Within r2SCAN meta-GGA, lithium lutetium germanide (LiLuGe) (P-62m, No. 189) is found to have a volume of 19 Å³ per atom. Within r2SCAN meta-GGA, double perovskite NaLa2TaO6 is found to have a formation energy of -3.4 eV per atom. cesium sodium yttrium hydride (Cs2NaYH6) (Fm-3m, No. 225) was studied in r2SCAN+rVV10, where its volume equals 19 Å³ per atom. the La-Lu compound La3Lu (Pm-3m, No. 221) was studied in anisotropic Eliashberg theory in PBEsol, where its superconducting temperature by anisotropic Eliashberg theory equals 4.9 K. Experimentally, K2PtBr4 (P4/mmm) has a static permittivity of 7.06 (in the basal plane, far-infrared reflectance). potassium tetrabromoplatinate(II) (P4/mmm, No. 123) was studied in r2SCAN+rVV10, where its static dielectric constant equals 5. KLa4Ti3NbO15 (P-3) was studied in r2SCAN meta-GGA, where its shear modulus equals 78 GPa and its Young's modulus equals 202 GPa. Within rev-vdW-DF2, PbMgSe2 (Pmmn) is found to have a net magnetic moment of 0.0 μB per atom. Within isotropic Eliashberg theory in PBEsol, La4Th (R-3m) is found to have a superconducting temperature by isotropic Eliashberg theory of 6.6 K.